DFT results

formula & space group & case & functional & remark & magnetic moment per atom [μB per atom] & measured \\
\hline
rhombohedral Rb₂FeZnF₆ & R3m & - & PBE+U & - & 0.4 & - \\
tetragonal LuMn₂AlAs & I4mm & - & r2SCAN meta-GGA & - & 0.9 & - \\
tetragonal CoNi₂Cu₂ & I4/mmm & - & DFT (PBEsol) & - & 0.5 & - \\
trigonal CoPtNi & P3m1 & - & PW91 & - & 0.9 & - \\
tetragonal Sr₂ZrRuO₆ & I4/m & under biaxial strain of -1.5% in the (001) plane & HSE06 hybrid DFT & - & 0.2 & - \\
trigonal Fe₂PdMn & P3m1 & - & DFT (PBEsol) & not the ground state; doubtful & 0.4 & - \\
O3-NaVS₂ & R3̄m & - & DFT (PBE) & not the ground state & 0.5 & - \\
tetragonal NdPd₂As₂ & I4/mmm & - & DFT (PBE) & - & 0.7 & - \\
tetragonal Sr₂RuSnO₆ & I4/m & under biaxial strain of -0.5% in the (100) plane & DFT (PBE) & not the ground state & 0.2 & - \\
rhombohedral Cr₇MnO₁₂ & R3̄ & - & r2SCAN meta-GGA & - & 1.2 & - \\
orthorhombic FeCo₂NiB₄ & Amm2 & - & DFT (PBEsol) & - & 0.0 & - \\
tetragonal CoPd₃ & P4/mmm & at 16 gigapascals & DFT (PBEsol) & - & 0.7 & CoPd3 (alloy, Fm-3m) at ambient pressure: saturation moment per atom = 0.85 μB (magnetic induction) \\
trigonal NiPd & P3̄m1 & -2.25% uniaxial deformation along [11̄00] & DFT (PBE) & - & 0.5 & - \\
monoclinic CoPt₂Ni & Cm & - & LDA (VWN) & - & 0.8 & - \\
C14 Laves phase TiFe₂ & P6₃/mmc & - & DFT (PBE) & doubtful & 0.9 & - \\
cubic Co₂MnGe & Fm3̄m & - & r2SCAN meta-GGA & - & 1.3 & saturation moment per atom = 1.28 μB \\